First-principles data

compound & space group & case & measured & method & remark & result \\
\hline
trigonal ordered Mg$_{0.5}$Zn$_{0.5}$O & P3m1, #156 & uniaxially strained by -2% along [0001] & Mg0.5Zn0.5O (alloy, P63mc): band gap 4.5 eV (film) & DFT (PBE) & - & computed energy band gap 1.74 eV \\
antiperovskite Ti$_3$AlN & - & uniaxially strained by +2% along [110] & - & DFT (PBEsol) & doubtful & E$_{strained}$ − E$_{unstrained}$ 1.738 meV per atom \\
monoclinic HfTaNb$_2$N$_4$ & P2/m, #10 & at p = 7.5 GPa & - & DFT (PBEsol) & - & average volume per atom 10.5 A^3/atom \\
hcp elemental ruthenium & - & biaxial ε$_∥$ = -1.2%, (11$\bar{2}$0) plane & unstrained Ru (P63/mmc): volume 13.55 Å³/atom (diffraction) & MACE-MPA-0 (machine-learned potential) & - & average volume per atom 13.6 A^3/atom \\